Computed values

| Crystal | Space group | Case | Theory | Remark | Result | observed |
|---|---|---|---|---|---|---|
| SnWO₅ | C2, no. 5 | - | GW (G₀W₀@HSE06) | - | calculated Eg^dir 4.579 eV | - |
| chalcopyrite CuGaS2 | I-42d | +1.5% uniaxial strain along [100], other dimensions held | GW (G₀W₀@r²SCAN) | - | calculated Eg^dir 1.602 eV | unstrained CuGaS2 (I-42d): band gap = 2.5 eV (10 K, free-exciton photoluminescence) |
| Mg₂Hg₆S₅Se₃ | P3m1, no. 156 | - | TPSSh | - | calculated Eg^dir 0.295 eV | - |
| Ba₂SrZr₂SnO₉ | P3̄m1, no. 164 | - | HSEsol | - | calculated Eg^dir 5.661 eV | - |
| CuAgHgSiSe₂Te₂ | C2, no. 5 | - | HSE06 | - | calculated Eg^dir 0.817 eV | - |
| KAg₂PSe₄ | I222, no. 23 | - | PBEsol | doubtful: the gap is so narrow that the bands may be crossed or inverted | calculated Eg^dir 0.175 eV | - |
| N₂S₃O | Cc, no. 9 | - | SOGGA11 | - | calculated Eg^dir 2.325 eV | - |
| NaScS₂ | R3̄m, no. 166 | +1.5% axial strain in the [112̄0] direction | GLLB-SC | - | calculated Eg^dir 4.178 eV | - |
| C₂H₄N₂S₂ | P2₁/c, no. 14 | - | HSE06+D3 | - | calculated Eg^dir 3.224 eV; orientationally averaged effective hole mass (harmonic average) 1.643 m₀ | - |
| SiH₈ | I4̄m2, no. 119 | at 2 GPa | DD-RSH-CAM | - | calculated Eg^dir 10.50 eV | - |
| Na₂La₂AsCl₅ | I4/mmm, no. 139 | - | evGW@r²SCAN | - | calculated Eg^dir 0.527 eV | - |
| C₈H₁₀ | Pbca, no. 61 | biaxial ε∥ = -1.5%, (100) plane | HSEsol | - | calculated Eg^dir 7.018 eV | - |
| Hf₂Ag₂ZnF₁₄ | C2/m, no. 12 | at 5 GPa | HSE06 | - | calculated Eg^dir 1.468 eV | - |
| BaSrCd₄O₆ | C2/m, no. 12 | keeping the BaSrCa₄O₆ lattice | GW (G₀W₀@HSE06) | - | calculated Eg^dir 2.211 eV | - |
| ZnHg₃Te₄ | P4̄3m, no. 215 | - | HSE06 | - | calculated Eg^dir 0.417 eV | - |
| SiO₂ (silica) | I4₁/amd, no. 141 | -0.5% axial strain in the [100] direction | PBEsol | - | calculated Eg^dir 5.772 eV | unstrained SiO2 (P42/mnm): optical gap = 8.75 eV (single crystal, 290 K, optical absorption threshold) |
| alpha-tin selenide | - | - | rev-vdW-DF2 | - | calculated Eg^dir 0.690 eV | smallest direct gap = 1.3 eV |
| In₄GeSb₂Se | I4̄2m, no. 121 | - | PBE0 | - | calculated Eg^dir 0.760 eV | - |
| GaBr₂ (gallium dibromide) | C2/m, no. 12 | at 3 GPa | HSE06 | - | calculated Eg^dir 3.452 eV; orientationally averaged effective hole mass (harmonic average) 0.770 m₀; median of the energy distribution of optical transitions 7.756 eV | - |
| C₄H₅F₂NO₂ | P2₁/c, no. 14 | - | Hartree-Fock | - | calculated Eg^dir 15.57 eV | - |
| SeO₂ (selenium dioxide) | Pmc2₁, no. 26 | - | LDA | - | calculated Eg^dir 3.829 eV | - |
| SrCuSF | P4/nmm, no. 129 | - | PBEsol | - | calculated Eg^dir 1.636 eV | band gap = 3.1 eV |
| C₁₀H₉ClN₂O | P1̄, no. 2 | - | LDA | - | calculated Eg^dir 3.095 eV | - |
| orthorhombic iron disilicide | - | biaxial ε∥ = -3%, (010) plane | DSH | - | calculated Eg^dir 1.605 eV | unstrained FeSi2 (β, Cmce): smallest direct gap = 0.89 eV (85 K, optical measurements) |
| In₂AlBN₄ | Amm2, no. 38 | - | PBEsol | - | calculated Eg^dir 0.599 eV | - |
| VS2H | R3m | +3% uniaxial strain along [1-100], other dimensions held | rVV10 | - | calculated Eg^dir 1.686 eV | - |
| SnHf₂S₂Se₄ | P3m1, no. 156 | - | OFR2 | - | calculated Eg^dir 1.441 eV | - |
| AlBiO3 | C2/m | +2% biaxial strain in the (001) plane, other dimensions held | r²SCAN+D3(BJ) | - | calculated Eg^dir 3.427 eV | - |
| HfZr2S3Se3 | Cm | +1.6% biaxial strain in the (001) plane, other dimensions held | r²SCAN+rVV10 | - | calculated Eg^dir 1.221 eV | - |
| C12H10P2Te2 | P1 | - | LDA | - | calculated Eg^dir 0.727 eV | - |
| Ba3CaHf2Se8 | P-3m1 | - | M05-2X | - | calculated Eg^dir 5.009 eV | - |
| In8P7As | Fmm2 | - | HSE06 | - | calculated Eg^dir 1.237 eV | - |